Computed values

compound; space group; case; theory; remark; magnetic moment per atom [Bohr magnetons per atom]; experiment
FeB-type MnB; -; -; GGA-PBE; -; 0.90; saturation moment per atom 0.9182 μB (powder, magnetometry)
Ni2Fe3; #71; (001) slab, 13.3 Å thick; GGA-PBE; -; 1.88; -
HfZrV2H8; R-3m; -; LDA; doubtful; 0.00; -
L12 PtFe3; -; (111) slab, 6.5 Å thick; r²SCAN; -; 2.34; -
CuCo; #10; (001) slab, 22.3 Å thick; GGA-PBEsol; -; 0.83; -
TiMoCN; P3m1; -; HSE06; -; 0.25; -
TiInAs2; #156; -; GGA-PBEsol; -; 0.20; -
Cr3S4; #12; -; GGA-PBE; not the ground state; 1.11; -
GdC2; #139; (110) slab, 13.0 Å thick; GGA-PBEsol; not the ground state; 2.30; -
Ti4MgCaO8; #38; -; GGA-PBEsol; -; 0.00; -
CrTa3Te8; -; 2D sheet; LDA; not the ground state; 0.20; -
Ni2ZnO4 spinel; -; -; LDA; -; 0.28; -
CsCl-type TiCo; -; (110) slab, 6.3 Å thick; vdW-DF2; -; 0.05; -
Fe6LiGe4; #166; (0001) slab, 6.4 Å thick; GGA-PBE; -; 1.05; -
IrRu; -; slab cut parallel to the (0001) plane, ~9 Å thick ({0001} of the parent hexagonal lattice), outermost Ir replaced by Co; GGA-PBE; -; 0.79; -
LiFeO2; I41/amd; (001) surface, 4.1 Å film; GGA-PBEsol; -; 1.04; -
rutile MnF2; #136; (001) slab, 5.0 Å thick; WC; not the ground state; 1.67; -
CuNiCo; #44; -; GGA-PBE; -; 0.79; -
Cu2Co3; #71; (001) slab, 18.2 Å thick; LDA; -; 0.90; -
Ni3Fe2; #71; (001) slab, 19.0 Å thick; GGA-PBE; -; 1.49; -
Ce2TeI2; #166; 2D sheet, 2 layers thick; PBE+D3(BJ); -; 0.48; -
Cu2Co; #225; (110) slab, 5.9 Å thick; GGA-PBE; -; 0.60; -
face-centered cubic Co; -; -; revPBE; -; 1.65; saturation moment per atom 1.7 μB (fcc, approximate value)
Co4Rh; #87; (110) slab, 7.9 Å thick; RPBE; -; 1.58; -